Computed values

Fe5CoNi4 (C2/m) ([010]–[001] shear strain: +2.25%) was studied in DFT-PBE, where its mean nearest-neighbour distance equals 2.493 Å, its smallest first-neighbour distance of cobalt equals 2.491 Å and its maximum first-shell bond length around cobalt equals 2.579 Å.

Within DFT-PBEsol, L12-ordered PtFe3 is found to have a density of states N(E) averaged over approximately EF ± 0.2 eV of 1.133 states/eV per atom, a degree of spin polarisation around EF of -57.41 % and a largest local spin magnetic moment μ_spin of 2.693 Bohr magnetons. Experiment gives it an ordered moment of 2.7 μB (ordered fcc, for Fe).

Within PET-OMAD-S (machine-learned potential), ordered Hf1.5Zr1.5N2 (C2/m) (-1.5% axial strain in the [001] direction) is found to have a volume per atom of 13.8 Å³/atom.

RuCo (Pm) ((001) biaxial strain, ε = +1.5%) was studied in DFT-PBEsol, where its density of states N(E) averaged over approximately EF ± 0.2 eV equals 1.386 states/eV per atom, its degree of spin polarisation around EF equals -10.60 %, its largest local spin magnetic moment μ_spin equals 1.515 Bohr magnetons, its E_strained − E_unstrained equals 10.32 meV/atom and its direction-averaged in-plane stress σip (positive for tension) equals 8.807 GPa.

Within DFT-PBE, SnCSi6 (R3m) is found to have a shear modulus (VRH average) of 57.05 GPa, an E_Hill of 141.8 GPa, a C11 of 174.5 GPa, a C12 of 55.15 GPa, a C13 of 46.77 GPa and a C33 of 180.6 GPa.

cubic spinel CdIn2O4 ((001) biaxial strain, ε = +2.4%) was studied in DFT-PBE, where its density equals 6.534 g/cm³, its mean nearest-neighbour distance equals 2.206 Å, its smallest first-neighbour distance of oxygen equals 2.198 Å, its maximum first-shell bond length around oxygen equals 2.252 Å and its ε⊥ (normal to the (001) plane) equals -3.125 %. Experiment gives unstrained CdIn2O4 (spinel, Fd-3m) a density of 6.92 g/cm³ (powder).

Within DFT-PBEsol, KCoF3 (P4/mmm) (+1.6% uniaxial strain along [110]) is found to have a volume per atom of 13.1 Å³/atom. Experiment gives unstrained KCoF3 (Pm-3m) a volume of 13.49 Å³/atom (diffraction).

RbF (P63/mmc) was studied in DFT-PBE, where its volume per atom equals 28.5 Å³/atom. As measured, RbF (Fm-3m) has a volume of 22.43 Å³/atom (diffraction).